How well do first-principles methods describe monoclinic NaNiO2?

Bulk modulus: expt.: 119.6 GPa (monoclinic Jahn-Teller distorted layered, 290 K, high-pressure neutron powder diffraction) | calculated: B3LYP 120 GPa; BEEF-vdW, Reuss's bound, as under hydrostatic pressure 100 GPa; PBEsol, Reuss's bound, as under hydrostatic pressure 118 GPa; PET-OMat, Reuss's bound at 300 K, on a structure that the potential relaxed and DFT didn't 86.9 GPa; r²SCAN 131 GPa; LDA 140 GPa; GGA-PBEsol 123 GPa; PBE0 128 GPa; BLYP, Reuss's bound, as under hydrostatic pressure 89.3 GPa; RPBE, Reuss's bound, as under hydrostatic pressure 83.3 GPa; HSE 127 GPa; vdW-DF3-opt2, Reuss's bound, as under hydrostatic pressure 116 GPa; PBE+D3, Reuss's bound, as under hydrostatic pressure 116 GPa; HSEsol 140 GPa
Néel temperature: expt.: 20 K (from a peak in the susceptibility, on a powder) | calculated: r2SCAN+U 26 K